Calculations on CoAsTe [Pmn21, no. 31] with DFT-r2SCAN yield a formation enthalpy of -0.21 eV/atom.

Calculations on Cs2Pb2O3 [I213, no. 199] with r2SCAN+rVV10 yield a computed band gap of 1.99 eV.

With DFT-r2SCAN, we obtain for MnCoP2 [Pmn21, no. 31] (remark: the magnetic order is undecided) a largest site-resolved magnetic moment of 0.75 μ_B, a net magnetization of 0.00 T, an absolute value of the spin polarization at EF of 0.0 % and an energetic preference for ferromagnetism over the lowest-lying alternative ordering of -14 meV per magnetic atom.

Calculations on Cs2Hg3Te2O10 [C2/m] with DFT-r2SCAN yield an average volume per atom of 19.7 Å^3/atom.

Calculations on SrAu5 [P6/mmm, no. 191] with DFT-PBE yield a ρ of 13.56 g/cm3, a formation energy ΔEcp relative to the most competing phases of -84 meV per atom, a cohesive energy per atom of 3.27 eV/atom and a DOS at the Fermi level of 0.35 per eV per atom.

As measured, LiGaS2 (orthorhombic Pna21) has a band gap of 4.15 eV (single crystal, optical absorption). With DFT-HSE06, we obtain for LiGaS2 [I-42d] a computed smallest direct gap of 4.26 eV.

Experiment gives Cs2CuF6 (Fm-3m) a volume of 19.41 Å³/atom (diffraction). Calculations on Cs2CuF6 [I4/mmm, no. 139] with DFT-r2SCAN yield an average volume per atom of 19.8 Å^3/atom.

As measured, NaCrGe2O6 (C2/c) has a volume of 11.41 Å³/atom (295 K, diffraction). Calculations on NaCrGe2O6 [C2/c, no. 15] with r2SCAN+U yield an average volume per atom of 11.4 Å^3/atom.

Calculations on Rb2Sn2O3 [R-3m, no. 166] (start: r²SCAN) with GW (G0W0 from r2SCAN) yield a computed band gap of 2.41 eV.

Calculations on NaRhPb4 [I4/mcm, no. 140] with DFT-r2SCAN yield a ρ of 9.77 g/cm3, a formation energy ΔEcp relative to the most competing phases of -5 meV per atom, a cohesive energy per atom of 3.13 eV/atom and a DOS at the Fermi level of 0.31 per eV per atom.

Calculations on LaEuScZrO6 [P21] (temperature: 2400) with PET-OMat, by heating in classical dynamics yield an onset temperature of the first change in average crystal symmetry in MD heating runs using a universal machine-learning potential of 1275 K.

Calculations on FeHfTaO6 [P42nm, no. 102] with DFT-PBE yield a ρ of 7.92 g/cm3, a formation energy ΔEcp relative to the most competing phases of 60 meV per atom and a cohesive energy per atom of 6.80 eV/atom.